DFT results

Task: estimate the DFT (LDA) result for ordered MoS₀.₅Se₁.₅ (space group P3m1) (+3% (0001) biaxial strain).
Answer: volume 19.6 Å³ per atom

Q: What does DFT (PBE) give for NiCuAl₃ (space group I4mm)?
A: The calculated E_gap is 0.00 eV.

Q: What does DFT (PBE) give for VSn₃S₄Se₄ (space group P-3m1)?
A: The magnetization M is 0.09 μB per atom.

Q: What does DFT (r2SCAN) give for ordered PtSi₀.₂₅Sn₀.₇₅ (space group Pm)?
A: The volume is 18.6 Å³ per atom.

Task: estimate the WC result for dhcp Al (space group P63/mmc).
Answer: lowest q = 0 optical phonon frequency ν_opt (minus sign if imaginary) 83.62 cm^-1

Task: estimate the DFT (PBEsol) result for InGaAl₂O₆ (space group Cm) (+3% (100) biaxial strain).
Answer: maximum first-shell Al–neighbour separation r_max 1.826 Å and ε_zz (z normal to the (100) plane) -3.590 %

Task: estimate the DFT (r2SCAN) result for CdZnTe2 (space group P-4m2).
Answer: lowest q = 0 optical phonon frequency ν_opt (minus sign if imaginary) 44.80 cm^-1

Q: What does DFT (PBEsol) give for IrNi₇Si₈ (space group Cm) (at 4 gigapascals)?
A: The maximum first-shell Si–neighbour separation r_max is 2.694 Å and the relative volume variation is -1.987 %.

As measured, unstrained CsNiCl3 (P63/mmc) has a = 7.18, c = 5.93 Å (smaller two-molecule cell, electron diffraction).
Task: estimate the DFT (r2SCAN) result for cesium nickel chloride (CsNiCl₃) (space group P6₃/mmc) (uniaxial strain ε = -1.2% along [0001]).
Answer: lattice parameter a 7.230 Å, unit cell dimension c 5.857 Å, crystal density 3.732 g/cc, average nearest-neighbor distance 2.647 Å, minimum distance from Cl to its nearest neighbors 2.404 Å and maximum first-shell Cl–neighbour separation r_max 2.404 Å

Q: What does DFT (PBE) give for Ag₆O₂ClI (space group P4/mmm)?
A: The crystal density is 7.228 g/cc, the average nearest-neighbor distance is 2.459 Å, the lattice parameter a is 4.614 Å, the unit cell dimension c is 9.080 Å and the mean distance between the silver site and the 2 closest atoms is 2.299 Å.

Q: What does rev-vdW-DF2 give for ordered Sn₀.₅Si₀.₅O₂ (space group F-43m)?
A: The volume is 22.7 Å³ per atom.

Task: estimate the DFT (PBEsol) result for LiSrLaTi₃O₉ (space group P3m1).
Answer: calculated E_gap 2.11 eV

Task: estimate the SCAN result for VFeP (space group F-43m).
Answer: heat of formation -0.71 eV/atom

Task: estimate the DFT (PBEsol) result for FeNi₃B₄ (space group Cm).
Answer: magnetization M 0.05 μB per atom

Task: estimate the DFT (PBE) result for AgCuCoSn (space group F-43m) (at 2.5 gigapascals) (remark: doubtful).
Answer: largest on-site spin moment 0.608 μ_B

Task: estimate the PET-MAD-S 1.6 (machine-learned potential) result for CaMg₂Bi₂ (space group P-3m1) (uniaxial strain ε = +3% along [0001]).
Answer: lowest q = 0 optical phonon frequency ν_opt (minus sign if imaginary) 56.58 cm^-1

Q: What does DFT (r2SCAN) give for Zr₃Al₃C₅ (space group P6₃/mmc) (+2% (0001) biaxial strain)?
A: The density of states within about 0.4 eV of the Fermi energy is 0.090 states/eV per atom, the strain-induced change in total energy is 14.60 meV per atom and the mean in-plane stress σ_∥ (positive = tensile) is 9.241 GPa.

Q: What does SevenNet-0 (machine-learned potential) give for ScNbC₂ (space group R-3m) (-0.5% (0001) biaxial strain)?
A: The volume is 12.1 Å³ per atom.

Q: What does GW (G0W0 from PBE) give for Cs₂LiGaH₄F₂ (space group C2/m)?
A: The calculated E_gap is 4.80 eV.

Task: estimate the MEAM (force field) result for TiNiAl₂ (space group I4/mmm) (uniaxial strain ε = +1.5% along [001]) (remark: doubtful: it relaxed to a cell whose proportions differ from the given one's by over 8%).
Answer: strain-induced change in total energy 0.461 meV per atom and σ_uniaxial (tensile > 0) 0.618 GPa

Q: What does DFT (r2SCAN) give for KZnP (space group P6₃/mmc) (+2% (0001) biaxial strain)?
A: The lowest q = 0 optical phonon frequency ν_opt (minus sign if imaginary) is 60.41 cm^-1.

Q: What does DFT (PBEsol) give for NiMn (space group R-3m) (remark: doubtful)?
A: The density of states within about 0.2 eV of the Fermi energy is 1.668 states/eV per atom and the mean Fermi velocity ⟨v_F⟩ is 2.806 10⁵ m/s.

Measurements on unstrained Co (Fm-3m) find a volume of 11.13 Å³/atom (291 K, diffraction).
Task: estimate the PET-OMat-S (machine-learned potential) result for cobalt (Co) (space group Fm-3m) (-1.2% (001) biaxial strain).
Answer: volume 10.7 Å³ per atom

Task: estimate the PET-MAD-S 1.6 (machine-learned potential) result for Rb₂NiTe₂ (space group Immm) ([100]–[010] shear strain: +1.5%) (remark: without LO-TO splitting).
Answer: maximum zone-center phonon frequency (no LO-TO splitting) 242 cm^-1